Calculated properties

Crystal; Space group; Functional; Remark; Result; expt.
Dy3S4 (dysprosium sulfide); No. 220; r2SCAN; -; "per-atom electron population of the occupied Dy(5d) states 2.0; per-atom electron population of the occupied S(3p) states 4.7; EF-referenced center of mass of the occupied S 3p partial DOS -5.25 eV"; -
Mg-Pt-In compound Mg3Pt2In; No. 65; r2SCAN; -; "lightness (L*) 82; CIELAB a* (+ red, − green) 1; b* value 3; metric chroma C*ab 3"; -
Ba2Ir2Ge2B; No. 12; r2SCAN; metallic, and in good metals electrons carry most of the heat; "ratio of bulk modulus to shear modulus 1.91; compressional wave velocity 3.56 km s⁻¹; speed of sound (transverse waves) 1.98 km s⁻¹; average sound velocity 2.20 km s⁻¹; Debye temperature 229 K; lower limit of lattice thermal conductivity 0.51 W/(m K)"; -
Mg-Zr-Bi compound MgZrBi2; No. 123; r2SCAN+rVV10; -; "Bader partial charge averaged over Mg sites 1.41 e; Bader partial charge averaged over Zr sites 0.97 e; Bader partial charge averaged over Bi sites -1.19 e"; -
LaBO3; No. 160; r2SCAN; -; atomic volume 12.2 Å³/atom; LaBO3 (Pnma): volume = 12.39 Å³/atom (296 K, diffraction)
K4La3CeS8 (potassium lanthanum cerium sulfide); No. 166; r2SCAN+rVV10 shifted to the HSE06 gap; -; "energy at which direct absorption first reaches 1 per micrometre 5.31 eV; calculated absorption edge offset above Eg 2.26 eV; energy at which direct absorption first reaches 10 per micrometre 5.40 eV; direct contribution to the absorption coefficient at 589 nm 0.00 per μm; ideal PCE at 0.5 μm absorber thickness (direct transitions only) 1.4 %"; -
K3CeNp2Te6 (potassium cerium neptunium telluride); No. 12; HSE06; -; calculated band gap Eg 1.46 eV; -
CuInZrSeS2; No. 63; r2SCAN; -; "zz component of the Cu electric-field-gradient tensor in its principal axis system 0.95 ×10²¹ V/m²; Cu quadrupolar asymmetry parameter ηQ 0.02; abs(CQ) for Cu 5.04 MHz; highest pure quadrupole resonance frequency of copper 2.52 MHz; zz component of the In electric-field-gradient tensor in its principal axis system 2.94 ×10²¹ V/m²; In quadrupolar asymmetry parameter ηQ 0.89"; -
FeNiP4; P2/m; r2SCAN; -; "Drude plasma energy ħΩ_p 3.01 eV; Fermi-surface rms average of vF 5.70 ×10⁵ m/s; figure of merit ρ0λ 31.8 ×10⁻¹⁶ Ω m²; smallest intraband plasma frequency 1.26 eV; ħω_p (max) 4.51 eV; best-axis ρλ 14.5 ×10⁻¹⁶ Ω m²"; -
AgCrIrO6 (silver chromium iridium oxide); No. 163; r2SCAN; -; atomic volume 11.4 Å³/atom; -
Sr3Fe2O6 (strontium iron oxide); No. 167; r2SCAN+U; -; formation enthalpy -2.49 eV per atom; Sr3Fe2O6 (I4/mmm): formation enthalpy = -684.6 kcal/mol (298 K)
paramontroseite VO2; -; r2SCAN+U; -; "lightness (L*) 43; CIELAB a* (+ red, − green) -4; b* value -11; metric chroma C*ab 12"; -
VOCl; No. 59; HSE06; -; maximum absolute local magnetic moment on V (atomic-sphere integration) 1.52 Bohr magnetons; ordered moment = 1.3 μB (for V, 2 K, neutron powder diffraction)
Fe-Rh-Cu-Al compound FeRh4CuAl2; No. 123; r2SCAN; -; N(EF) 0.39 per eV per atom; -
Sr2LaPd9; P63/mmc; r2SCAN; -; "closest Pd–Pd contact distance 2.70 Å; nearest-neighbour bond length d(La–Pd) 3.13 Å; nearest-neighbour bond length d(Sr–Pd) 3.13 Å"; -
SrPuO5 (strontium plutonium oxide); No. 15; r2SCAN; -; atomic volume 17.2 Å³/atom; -
Ca(HF2)2; No. 70; r2SCAN; -; "stiffness matrix element C44 23.0 GPa; stiffness matrix element C55 15.1 GPa; stiffness matrix element C66 47.0 GPa"; -
Ca-Zr-Pd compound Ca4ZrPd5; No. 123; r2SCAN; -; "per-atom electron population of the occupied Zr(4d) states 2.9; EF-referenced center of mass of the occupied Zr 4d partial DOS -2.58 eV; per-atom electron population of the occupied Pd(4d) states 9.6; EF-referenced center of mass of the occupied Pd 4d partial DOS -2.93 eV"; -
CrRhPt2; I4/mmm; r2SCAN; -; "ε1 at 633 nm -14; imaginary part of the relative permittivity at 633 nm 26"; -
CuP4Se3Cl; No. 14; r2SCAN+rVV10; -; "stiffness matrix element C44 11.9 GPa; stiffness matrix element C55 11.2 GPa; stiffness matrix element C66 1.3 GPa; stiffness matrix element C15 2.3 GPa; stiffness matrix element C25 -1.6 GPa; stiffness matrix element C35 -3.3 GPa"; -
RbAg2F5; C2/c; r2SCAN; -; formation enthalpy -1.75 eV per atom; -
Ti2P (titanium phosphide); No. 139; r2SCAN; -; "400–700 nm absorption cross section per volume of a sphere in water in the small-particle limit 18 μm²/μm³; 700–1350 nm absorption cross section per volume of a sphere in water in the small-particle limit 4.6 μm²/μm³"; -
Pd-Cu-Ga compound Pd3Cu2Ga4; No. 12; r2SCAN; -; "closest Cu–Cu contact distance 2.50 Å; nearest-neighbour bond length d(Cu–Ga) 2.56 Å; nearest-neighbour bond length d(Pd–Ga) 2.58 Å"; -
Rb2GeBr2F4; No. 139; r2SCAN+rVV10; -; "n-type DOS effective mass 0.67 m₀; effective density of states in the conduction band at 300 K 1.4e+19 per cm³; ΔE to next CB 2.25 eV; hole effective mass 5.5 m₀; hole density-of-states effective mass 8.0 m₀; 300 K effective density of valence-band states NV 5.7e+20 per cm³"; -